PBEsol gives K2EuGeSe5 in P21/c (remark: in its own antiferromagnetic order) a net magnetization of 0.00 μB per atom.
r²SCAN+D3 gives Zr5Ge3 in P6_3/mcm a net magnetization of 0.00 μB per atom.
PBE predicts that Mn15Si26 in I-42d has a net magnetization of 0.01 μB per atom.
B3LYP gives trogtalite (CoSe2) a net magnetization of 0.33 μB per atom.
HSE06 gives Heusler Co2MnSi a net magnetization of 1.27 μB per atom. Experimentally, it has a saturation moment per atom of 1.195 μB (single crystal, 5 K, SQUID magnetometry).
PBE predicts that Th3P4-type Nd3Te4 (remark: 4f moments left out) has a net magnetization of 0.00 μB per atom.
RPBE gives C1b MnNiSb a net magnetization of 1.33 μB per atom. Experimentally, it has a saturation moment per atom of 1.33 μB (C1_b half-Heusler).
RPBE predicts that PbFeO(BO3) in Pnma (remark: in its own antiferromagnetic order) has a net magnetization of 0.00 μB per atom.
r²SCAN+D3 predicts that Heusler Ru2MnGa (remark: in its own antiferromagnetic order) has a net magnetization of 0.00 μB per atom.
rev-vdW-DF2 gives TlAgSe2 in P-31m a net magnetization of 0.00 μB per atom.
r²SCAN+D3 predicts that CeVO4 in I41/amd has a net magnetization of 0.17 μB per atom.
vdW-DF2 gives GdScO3 in Pnma (remark: in its own antiferromagnetic order) a net magnetization of 0.00 μB per atom.
revPBE predicts that Fe2(SeO3)3 in P63/m (remark: in its own antiferromagnetic order) has a net magnetization of 0.00 μB per atom.
optB86b-vdW gives clinopyroxene LiCrGe2O6 in P2_1/c (remark: in its own antiferromagnetic order) a net magnetization of 0.00 μB per atom.
BEEF-vdW predicts that CsCl-type HfRh has a net magnetization of 0.00 μB per atom.
BEEF-vdW gives Ti3SiC2 in P63/mmc a net magnetization of 0.00 μB per atom.